Simulation summary

When tetragonal ZnAuZr (space group I4mm, no. 107) is calculated with DFT-PBEsol, the incompressibility is 134 GPa.
We ran MACE-MPA-0 (machine-learned potential) on tetragonal SnY₂N₂ (space group I4/mmm, no. 139) (remark: doubtful: it relaxed to a cell whose proportions differ from the given one's by over 8%) and found that its incompressibility is 62 GPa.
We ran DFT-PBEsol on rhombohedral NbB₃ (space group R-3m, no. 166) and found that its incompressibility is 248 GPa.
When cubic InNiRhLi (space group F-43m, no. 216) is calculated with DFT-PBEsol, the incompressibility is 131 GPa.
When trigonal Zn₄SSe₂Te (space group P3m1, no. 156) is calculated with PET-OMat-S (machine-learned potential), the incompressibility is 53 GPa.
When Pt10CuNi (space group Imm2) is calculated with DFT (r2SCAN) (remark: doubtful), the incompressibility is 244 GPa.
We ran DFT-PBEsol on tetragonal GaAl₂SrSi (space group I4mm, no. 107) and found that its incompressibility is 62 GPa.
When monoclinic AlPt₂Pd₂ (space group C2/m, no. 12) is calculated with DFT-PBEsol, the incompressibility is 224 GPa.
When tetragonal AgPt₄Pd₄ (space group I4/mmm, no. 139) is calculated with SevenNet-l3i5 (machine-learned potential), the incompressibility is 197 GPa.
We ran DFT-PBEsol on rhombohedral Ag₃Rb₂FrP₂ (space group R-3m, no. 166) and found that its incompressibility is 26 GPa.
When tetragonal NiCo₂Ta (space group P4/mmm, no. 123) is calculated with DFT-PBEsol, the incompressibility is 261 GPa.
When Ti3N4 (space group R-3m) is calculated with PET-OMAD-S (machine-learned potential), the incompressibility is 227 GPa. In the lab, Ti3N4 (I-43d) shows a bulk modulus of 290 GPa (X-ray P-V equation of state in a diamond anvil cell).